Calculated properties

With DFT (PBE), we obtain for an O<sub>Cl</sub> center in K<sub>2</sub>PdCl<sub>6</sub> in Fm-3m, #225 (on 1 of 24 sublattice sites) a lattice constant a of 9.915 Å, a mean distance from the doped site to its nearest neighbour of 1.913 Å and a change in volume per atom of -1.098 %. Calculations on a thin (100)-oriented layer of HfWNi<sub>4</sub> (~8 Å slab cut parallel to the {001} planes of the tetragonal parent structure) with DFT (PBEsol) yield a lattice constant a of 3.122 Å, a lattice constant b of 6.361 Å, a mean distance to the nearest neighbour of 2.501 Å and a height between the outermost atoms of 6.371 Å. Calculations on As substituting for Si in MnP-type NiSi in Pnma (6.25% As) with DFT (PBEsol) yield a lattice constant a of 5.115 Å, a lattice constant b of 3.371 Å, a lattice constant c of 5.530 Å, a mean distance from the doped site to its 8 nearest neighbours of 2.456 Å and a change in volume per atom of 0.967 %. With DFT (PBEsol), we obtain for Sn substituting for Al in Cu2GaAlO4 in P-3m1 (under -1.2% of biaxial strain in the (0001) plane, 1 in 4) a lattice constant a of 2.877 Å, a lattice constant c of 11.66 Å, a mean distance from the doped site to its 6 nearest neighbours of 2.059 Å and a change in volume per atom of 2.090 %. Calculations on Te substituting for Br in rock-salt LiBr in Fm-3m (1 in 16) with DFT (PBEsol) yield a lattice constant a of 5.445 Å, a mean distance from the doped site to its 6 nearest neighbours of 2.826 Å and a change in volume per atom of 1.942 %. Calculations on a Pt<sub>Ag</sub> center in face-centered cubic Ag (on 1 of 27 sublattice sites) with r2SCAN meta-GGA yield a lattice constant a of 4.095 Å, a mean distance from the doped site to its 12 nearest neighbours of 2.883 Å and a change in volume per atom of -0.756 %. With DFT (PBE), we obtain for a Pt<sub>Os</sub> center in hcp Os (on 1 of 36 sublattice sites) a lattice constant a of 2.755 Å, a lattice constant c of 4.352 Å, a mean distance from the doped site to its 12 nearest neighbours of 2.751 Å and a change in volume per atom of 0.208 %. With DFT (PBEsol), we obtain for a P<sub>Cl</sub> center (site 2 of 5) in Sc<sub>7</sub>Cl<sub>10</sub> in C2/m, #12 (on 1 of 20 sublattice sites) a lattice constant a of 19.41 Å, a lattice constant b of 3.503 Å, a lattice constant c of 12.06 Å, a mean distance from the doped site to its 3 nearest neighbours of 2.449 Å and a change in volume per atom of 2.438 %. Calculations on Pb substituting for Tl (next to 6 Br) in Tl3ClBr2 in P-6m2 (under -2.4% of biaxial strain in the (0001) plane (on the ordered crystal's own axes), 1 in 12) with DFT (PBE) yield a lattice constant a of 4.476 Å, a lattice constant c of 12.49 Å, a mean distance from the doped site to its 6 nearest neighbours of 3.186 Å and a change in volume per atom of -0.211 %. Calculations on a Nb<sub>Ta</sub> center in TaAs<sub>2</sub> in C2/m, #12 (with 8.33% niobium) with DFT (PBEsol) yield a lattice constant a of 9.338 Å, a lattice constant b of 3.376 Å, a lattice constant c of 7.754 Å, a mean distance from the doped site to its 11 nearest neighbours of 2.840 Å and a change in volume per atom of 0.005 %. With DFT (PBE), we obtain for a Cd<sub>In</sub> center (site 2 of 2) in In<sub>2</sub>Ga<sub>3</sub>AlP<sub>6</sub> in Cm, #8 (with 16.7% cadmium) a lattice constant a of 13.30 Å, a lattice constant b of 3.977 Å, a lattice constant c of 11.35 Å, a mean distance from the doped site to its 4 nearest neighbours of 2.532 Å and a change in volume per atom of -0.268 %. With rev-vdW-DF2, we obtain for an As<sub>S</sub> center (site 2 of 3) in WMoS<sub>3</sub>Te in P3m1, #156 (on 1 of 12 sublattice sites) a lattice constant a of 3.277 Å, a lattice constant c of 12.58 Å, a mean distance from the doped site to its 3 nearest neighbours of 2.560 Å and a change in volume per atom of -0.174 %. With DFT (PBEsol), we obtain for a thin (0001)-oriented layer of TaGe<sub>2</sub> (ca. 11 Å thick) a lattice constant a of 4.944 Å, a lattice constant b of 8.562 Å, a mean distance to the nearest neighbour of 2.605 Å and a height between the outermost atoms of 9.384 Å. Calculations on α-quartz SiO2 in P3221 with r2SCAN meta-GGA yield a lattice constant a of 4.925 Å, a lattice constant c of 5.423 Å, a density of 2.628 g/cm³, a mean distance to the nearest neighbour of 1.612 Å and a shortest distance between two atoms of 1.612 Å. In the lab, it shows a = 4.913, c = 5.405 Å (low quartz (α quartz)) and a density of 2.65 g/cm³ (α-quartz (low quartz)). With PBE+D3(BJ), we obtain for a Bi<sub>Sb</sub> center (site 4 of 6) in Sb<sub>2</sub>STe<sub>2</sub> in P1, #1 (on 1 of 12 sublattice sites) a lattice constant a of 4.154 Å, a lattice constant b of 10.16 Å, a lattice constant c of 10.95 Å, a mean distance from the doped site to its nearest neighbour of 2.779 Å and a change in volume per atom of 0.693 %. Calculations on Zn substituting for Ga (site 3 of 4) in InGa4AlSb6 in P3m1 (1 in 12) with DFT (PBEsol) yield a lattice constant a of 4.368 Å, a lattice constant c of 21.42 Å, a mean distance from the doped site to its 4 nearest neighbours of 2.616 Å and a change in volume per atom of -0.867 %. With DFT (PBE), we obtain for a B<sub>C</sub> center in Ti<sub>2</sub>CN in I4<sub>1</sub>/amd, #141 (with 12.5% boron) a lattice constant a of 4.292 Å, a lattice constant c of 8.616 Å, a mean distance from the doped site to its 6 nearest neighbours of 2.171 Å and a change in volume per atom of 0.637 %. Calculations on zinc-blende InSb in F-43m with DFT-LDA yield a lattice constant a of 6.450 Å, a density of 5.855 g/cm³, a mean distance to the nearest neighbour of 2.793 Å and a shortest distance between two atoms of 2.793 Å. Experiment gives InSb (F-43m) a = 6.48 Å (300 K) and a density of 5.74 g/cm³ (zincblende, solid at the melting point). With DFT (PBE), we obtain for a Sn<sub>Sb</sub> center in Ga<sub>2</sub>PSb in P-4m2, #115 (with 25% tin) a lattice constant a of 4.078 Å, a lattice constant c of 6.045 Å, a mean distance from the doped site to its 4 nearest neighbours of 2.620 Å and a change in volume per atom of -0.148 %. Calculations on HfWO<sub>4</sub> in P4/mmm, #123 with DFT (PBEsol) yield a lattice constant a of 3.538 Å, a lattice constant c of 4.865 Å, a density of 11.62 g/cm³, a mean distance to the nearest neighbour of 2.130 Å and a shortest distance between two atoms of 2.122 Å. With DFT (PBEsol), we obtain for TiAl<sub>2</sub> in Cmmm, #65 a lattice constant a of 3.901 Å, a lattice constant b of 12.06 Å and a lattice constant c of 3.973 Å. Experimentally, TiAl2 (Cmmm) has a = 3.959, b = 12.094 Å (diffraction, on the paper's own axes). With DFT (PBE), we obtain for Ge substituting for N (site 3 of 6) in InGa3Al2N6 in P3m1 (1 in 18) a lattice constant a of 3.250 Å, a lattice constant c of 16.41 Å, a mean distance from the doped site to its 4 nearest neighbours of 2.427 Å and a change in volume per atom of 3.790 %. Calculations on BaAl2P2 in P63/mmc with DFT (PBE) yield a lattice constant a of 3.973 Å and a lattice constant c of 17.90 Å. Calculations on a sheet of Mo4SeS3Te4 with DFT (PBEsol) yield a lattice constant a of 6.659 Å and a height between the outermost atoms of 3.532 Å.